Calculated properties

Compound & Space group & System & Method & Result & lab value \\
\hline
AlMnW & I4mm, #107 & lattice fixed to that of CrMnAl & HISS & mean density of states in a window of roughly ±0.2 eV centred on EF 0.256 states/eV per atom; average band velocity magnitude at EF 4.486 10⁵ m/s & - \\
HfW₂Si₂C₅ & P3m1, #156 & - & r2SCAN & mean density of states in a window of roughly ±0.2 eV centred on EF 0.498 states/eV per atom & - \\
AlCuTa & P6̄2m, #189 & lattice fixed to that of TaIrAl & WC & mean density of states in a window of roughly ±0.2 eV centred on EF 0.758 states/eV per atom & - \\
MgGeN₂ & P6₃/mmc, #194 & lattice fixed to that of FeGeN₂ & PBEsol+SOC & mean density of states in a window of roughly ±0.2 eV centred on EF 0.622 states/eV per atom & - \\
In₂Ni₃Se₂ shandite & - & ε_biax = -1.5% in the (112̄0) plane & r2SCAN+rVV10 & mean density of states in a window of roughly ±0.2 eV centred on EF 0.487 states/eV per atom; E(ε) − E(0) 3.662 meV atom⁻¹; average of the two in-plane principal stresses (tension taken as positive) -2.348 GPa & - \\
Al5N2P2As & R3m & - & r2SCAN+rVV10 & mean density of states in a window of roughly ±0.2 eV centred on EF 0.032 states/eV per atom & - \\
W₃Si₄ & I4/mmm, #139 & - & LDA & mean density of states in a window of roughly ±0.2 eV centred on EF 0.169 states/eV per atom & - \\
HgPb₃Se₄ & P4/mmm, #123 & - & MS-B86bl & mean density of states in a window of roughly ±0.2 eV centred on EF 0.160 states/eV per atom & - \\
Al₅CoY & P4/mmm, #123 & lattice fixed to that of ScCoAl₅ & HSE12s+SOC & mean density of states in a window of roughly ±0.2 eV centred on EF 0.223 states/eV per atom & - \\
HfScN & P3m1, #156 & - & PBEsol & mean density of states in a window of roughly ±0.2 eV centred on EF 0.689 states/eV per atom; average band velocity magnitude at EF 2.711 10⁵ m/s; shear modulus (VRH average) 40.42 GPa; Hill Young's modulus EH 110.1 GPa; C11 290.5 GPa; C12 49.00 GPa & - \\
PdSiSO₂ & Pmma, #51 & at 4 GPa & rVV10 & mean density of states in a window of roughly ±0.2 eV centred on EF 0.097 states/eV per atom & - \\
Ti4ZrCu & P4/mmm & - & PBEsol & mean density of states in a window of roughly ±0.2 eV centred on EF 1.046 states/eV per atom; shear modulus (VRH average) 44.99 GPa; Hill Young's modulus EH 119.8 GPa; C11 191.5 GPa; C12 64.85 GPa; C13 102.2 GPa & - \\
CuNiIr & I4mm, #107 & at 10 GPa & HSE06 & mean density of states in a window of roughly ±0.2 eV centred on EF 0.690 states/eV per atom; average band velocity magnitude at EF 4.043 10⁵ m/s & - \\
gamma′-Co₄N & - & ε_biax = +3% in the (111) plane & TASK & mean density of states in a window of roughly ±0.2 eV centred on EF 0.904 states/eV per atom; spin polarization near the Fermi level -89.56 %; maximum atom-resolved spin moment 2.084 Bohr magnetons & Co4N (Pm-3m): ordered moment 1.43 μB (film, for Co, 300 K, XMCD) \\
Cu4Sn & I4/m & +1.6% biaxial strain in the (001) plane, other dimensions held & HSE06 & mean density of states in a window of roughly ±0.2 eV centred on EF 0.186 states/eV per atom; E(ε) − E(0) 5.430 meV atom⁻¹; average of the two in-plane principal stresses (tension taken as positive) 3.603 GPa & - \\
In2SiS & R-3m & - & LDA & mean density of states in a window of roughly ±0.2 eV centred on EF 0.435 states/eV per atom; average band velocity magnitude at EF 7.701 10⁵ m/s & - \\
Co₄RhHf & F4̄3m, #216 & - & r2SCAN+rVV10 & mean density of states in a window of roughly ±0.2 eV centred on EF 0.864 states/eV per atom; spin polarization near the Fermi level -54.78 %; maximum atom-resolved spin moment 1.825 Bohr magnetons & - \\
Nb₂VC₂ & Immm, #71 & - & HSEsol+SOC & mean density of states in a window of roughly ±0.2 eV centred on EF 0.307 states/eV per atom & - \\
WTi2C3 & Cm & - & BEEF-vdW & mean density of states in a window of roughly ±0.2 eV centred on EF 0.498 states/eV per atom & - \\
PdCu2 & I4/mmm & - & optB88-vdW & mean density of states in a window of roughly ±0.2 eV centred on EF 0.266 states/eV per atom; average band velocity magnitude at EF 8.739 10⁵ m/s & - \\
Ni₂HfSi₂ & I4/mmm, #139 & - & LDA & mean density of states in a window of roughly ±0.2 eV centred on EF 0.509 states/eV per atom & - \\
Zr₂SSeTe₂ & P3m1, #156 & uniaxial strain ε = -0.8% along [112̄0] & HSE06+D3(BJ) & mean density of states in a window of roughly ±0.2 eV centred on EF 0.187 states/eV per atom; E(ε) − E(0) 0.494 meV atom⁻¹; uniaxial stress σ (positive in tension) -0.637 GPa & - \\
β-BaZn2As2 & I4/mmm & - & PBEsol & mean density of states in a window of roughly ±0.2 eV centred on EF 0.057 states/eV per atom & - \\
Si₂Al & P4/mmm, #123 & lattice fixed to that of Ga₂Al & WC & mean density of states in a window of roughly ±0.2 eV centred on EF 0.508 states/eV per atom & - \\